{"compound": "BaCdGe", "space_group": "P6̄m2, no. 187", "method": "r²SCAN+rVV10", "energy of formation [eV/atom]": -0.6}
{"compound": "Zr3CCl4", "space_group": "P3m1", "method": "vdW-DF3-opt2", "energy of formation [eV/atom]": -1.8}
{"compound": "magnesium silicide", "space_group": "Pnma, no. 62", "experiment": "Mg2Si (Fm-3m): formation enthalpy -67 kJ/mol", "method": "r2SCAN", "energy of formation [eV/atom]": -0.1}
{"compound": "Pb2GaNbO6", "space_group": "R32", "system": "no spin", "method": "r2SCAN", "energy of formation [eV/atom]": -2.0}